Crystal & Symmetry & Case & Method & Calculated band gap [eV] & expt. \\
\hline
AlGaSe2 & Cm, #8 & constrained to the AlGaTe2 lattice & HSE06+D3 & 1.04 & - \\
Ag6Si2O7 & P2/c, #13 & under uniaxial strain of +1.5% in the [010] direction & r²SCAN0 & 2.43 & - \\
Rb2SI4 & I4/mmm, #139 & - & DFT (r2SCAN) & 1.73 & - \\
C2H6Cl5TaTe & Cmc21, #36 & - & revPBE0 & 3.57 & - \\
Ba3ZnAs2O & P4/mmm, #123 & under an applied pressure of 1 GPa & hybrid DFT (HSE06) & 1.03 & - \\
LiAcFeH6 & P3m1, #156 & - & DD-r²SCANH & 2.49 & - \\
ZnSnP14 & Pnma, #62 & - & r²SCAN0 & 2.74 & band gap = 1.6 eV \\
Ag2CdSiS2Se2 & C2, #5 & +1.6% (001) biaxial strain & DFT (r2SCAN) & 1.05 & - \\
LaRu2GeSi & I4mm, #107 & +2.25% (001) biaxial strain & hybrid DFT (HSE06) & 0.00 & - \\
W3Se2Te4 & P-6m2, #187 & - & HSEsol & 0.73 & - \\
BaSmGe2 & Cmcm & - & hybrid DFT (HSE06) & 0.00 & - \\
Rb3SbBr6 & Fm-3m & - & HSE06@PBE & 3.59 & - \\